Calculated properties

We ran LDA on As1 I1 Mg2 (R3m) (biaxially strained by -1.5% in the (0001) plane) (remark: without LO-TO splitting) and found that its top zone-centre optical mode is 354 cm⁻¹.
When Ge2 Hf1 O8 Zr1 (P422) (biaxially strained by +2.4% in the (001) plane) is calculated with HSE06@PBE, the computed bandgap is 5.4 eV.
We ran HSE06 on In1 O3 Sc1 (R3c) (under 3 GPa) and found that its computed bandgap is 4.5 eV.
We ran LDA on Ge1 Mg4 O8 Si1 (P3m1) and found that its average volume per atom is 10 Å^3/atom.
We ran r2SCAN on Nb1 O6 Pb2 Sc1 (Amm2) and found that its average volume per atom is 14 Å^3/atom.
When sodium lutetium sulfide (NaLuS₂) (R3̄m) (+3.6% shear, axes [11̄00] and [112̄0]) is calculated with PBEsol+D3, the directionally averaged hole effective mass (harmonic mean) is 0.497 m_e, the total energy per atom referenced to zero strain is 3.794 meV/atom and the shear stress component is 1.733 GPa.
When C7 Nb1 Si6 (R3m) ((0001) biaxial strain, ε_∥ = +2%, ε_⊥ = 0) is calculated with PBE, the computed bandgap is 0.0 eV.
We ran PBE on HfRu2IrO8 (Pmmm) and found that its maximum first-shell Ir–neighbour separation r_max is 2.027 angstrom.
We ran PBE on Mo1 N2 W1 (Pnnm) (biaxially strained by -0.8% in the (001) plane) and found that its unit-cell parameter a is 4.910 angstrom, its length of lattice vector b is 5.703 angstrom, its c-axis lattice parameter is 2.874 angstrom, its density is 12.70 g/cm3, its average nearest-neighbor distance ⟨d_NN⟩ is 2.174 angstrom and its shortest Mo–neighbor distance in the first coordination shell is 2.174 angstrom.
We ran PBEsol on Nb1 Se8 V3 (C2/m) and found that its average Se-site bond length (3 nearest neighbors) is 2.489 angstrom.
When ScTlS2 (P63/mmc) (+1% biaxial strain in the (10-10) plane) is calculated with PBEsol (remark: without LO-TO splitting), the top zone-centre optical mode is 358 cm⁻¹.
When columbium (Nb) is calculated with revPBE, the average volume per atom is 18 Å^3/atom. Measurements on it find a volume of 17.98 Å³/atom (diffraction).
We ran PBEsol on Fe5 Mn1 (P3̄m1) ((0001) biaxial strain, ε_∥ = +1.5%, ε_⊥ = 0) and found that its average DOS within approximately ±0.2 eV of the Fermi level is 1.078 states/eV per atom, its spin polarization around the Fermi energy is 46.19 %, its highest spin moment of any atom is 2.144 μB and its mean in-plane stress σ_∥ (positive = tensile) is 7.972 GPa.
We ran PBE on Cd1 S6 Zn5 (P3m1) (biaxially strained by +2% in the (0001) plane) and found that its out-of-plane strain normal to (0001) is -1.201 %.
When Cd1 S1 Se1 Zn1 (P3m1) (biaxially strained by +2% in the (0001) plane) is calculated with PBE, the total energy per atom referenced to zero strain is 5.202 meV/atom and the mean in-plane stress σ_∥ (positive = tensile) is 1.751 GPa.
We ran PBEsol on HfTiMo2Si4 (Pm) and found that its computed bandgap is 0.0 eV.